Calculated properties

HSE predicts that trigonal C6 Nb1 Ta4 Ti1 (P3m1) has a calculated Eg of 0.0 eV.
r²SCAN+SOC gives Y3N2 (R-3m) a calculated Eg of 0.0 eV.
HSE predicts that hexagonal Al3 Cu2 Y1 (P6/mmm) ([0001], [11-20] shear strain component = +4.5%) has a calculated Eg of 0.0 eV.
rMGGAC predicts that hexagonal O2 Pd1 (P63mc) (+1.5% (0001) biaxial strain, out-of-plane dimension fixed) has a calculated Eg of 1.4 eV.
GGA-PBEsol gives trigonal Ca1 Ga2 Pt2 Sr1 (P-3m1) a calculated Eg of 0.0 eV.
TASK predicts that tetragonal Al1 Cu2 Ga1 Te4 (I-42m) has a calculated Eg of 0.8 eV. Experimentally, Al1 Cu2 Ga1 Te4 (alloy, I-42d) has a band gap of 1.65 eV (film, optical absorption).
HSE predicts that tetragonal Ba2 Lu2 O5 (P4/mmm) (at 12 GPa) has a calculated Eg of 3.5 eV.
DFT-LDA predicts that chalcopyrite CuGaSe2 (at 1 GPa) has a calculated Eg of 0.2 eV. Experiment gives CuGaSe2 (chalcopyrite, I-42d) at ambient pressure a band gap of 1.67 eV (direct).
vdW-DF2 gives GaAl2NP2 (Imm2) (at 1.5 GPa) a calculated Eg of 0.7 eV.
PBEsol+D3 gives BaBr3 (P-1) a calculated Eg of 2.1 eV.
PBEsol+DMFT predicts that Hf2TiSiC4 (P3m1) has a calculated Eg of 0.8 eV.
vdW-DF3-opt1 gives RuRhGa2 (P4/mmm) a calculated Eg of 0.0 eV.
HSE gives tetragonal C1 Hf4 N3 (I4/mmm) a calculated Eg of 0.0 eV.
HSE predicts that tetragonal Bi2 S2 Te1 (I4/mmm) has a calculated Eg of 0.0 eV.
HSE gives triclinic S1 Se4 Sn2 Te3 Ti2 (P1) a calculated Eg of 0.9 eV.
QSGW gives AlB4N5 (I-4m2) a calculated Eg of 5.4 eV.
WC predicts that cubic Ga1 Ir1 Mg1 Ti1 (F-43m) ([111] axis strained by +2%, remaining dimensions unchanged) has a calculated Eg of 0.9 eV.
HSE predicts that cubic double perovskite Sr2AlNbO6 (+0.8% [110] uniaxial strain) has a calculated Eg of 4.5 eV.
SOGGA11 gives NiSn4 (Fmmm) a calculated Eg of 0.0 eV.
WC gives CdSb-type ZnAs (at 16 GPa) a calculated Eg of 0.2 eV. In experiments on ZnAs (Pbca) at ambient pressure, the band gap is 0.9 eV (diffuse reflectance).
N12-SX predicts that monoclinic H2 Rb1 Si1 (C2) has a calculated Eg of 3.0 eV.
HSE gives tetragonal Al2 Cu1 W1 (P4/mmm) (lattice fixed to that of WPt2Cu) a calculated Eg of 0.0 eV.
HISS gives trigonal Cd5 S4 Sn1 Te2 (P3m1) a calculated Eg of 1.2 eV.
PBEsol+D3(BJ) gives cubic Be1 Li1 Sb1 (F-43m) a calculated Eg of 1.6 eV.